We ran SevenNet-l3i5 (machine-learned potential) on Nb in Im-3m (-1% uniaxial strain along [001]) and found that its average volume per atom is 18.3 Å3/atom. Experiment gives unstrained Nb (Im-3m) a volume of 18.56 Å³/atom (diffraction).

We ran PBEsol on NbTaCN in R-3m, no. 166 and found that its average volume per atom is 10.8 Å3/atom.

When NiPtHf2 in P21/m, no. 11 is calculated with PBEsol, the average volume per atom is 17.0 Å3/atom.

When CaGdPTe in R3m is calculated with PBEsol, the average volume per atom is 26.7 Å3/atom.

We ran r²SCAN+D3(BJ) on C8H10N2 in P21/c, no. 14 (under an applied pressure of 4 GPa) and found that its average volume per atom is 7.2 Å3/atom. Measurements on C8H10N2 (P21/c) at ambient pressure find a volume of 9.35 Å³/atom (295 K, diffraction).

We ran r²SCAN on CoFe3N4 in P-43m, no. 215 (under biaxial strain of +0.5% in the (001) plane) and found that its average volume per atom is 9.4 Å3/atom.

We ran PBEsol on PbCoLaN in P4/nmm, no. 129 and found that its average volume per atom is 18.4 Å3/atom.

We ran r²SCAN+rVV10 on C12Cl8N4S2 in C2/m (at 3 GPa) and found that its average volume per atom is 14.4 Å3/atom.

When ordered Mo0.75W0.25O3 in Cm, no. 8 is calculated with r²SCAN+rVV10, the average volume per atom is 12.3 Å3/atom.

We ran PBEsol on PbZnTeO6 in P312, no. 149 and found that its average volume per atom is 11.9 Å3/atom.

When Ni3Ru3Co in Imm2, no. 44 is calculated with PBEsol, the average volume per atom is 11.8 Å3/atom.

When LaB4C4 in P-6m2 is calculated with N12, the average volume per atom is 12.6 Å3/atom.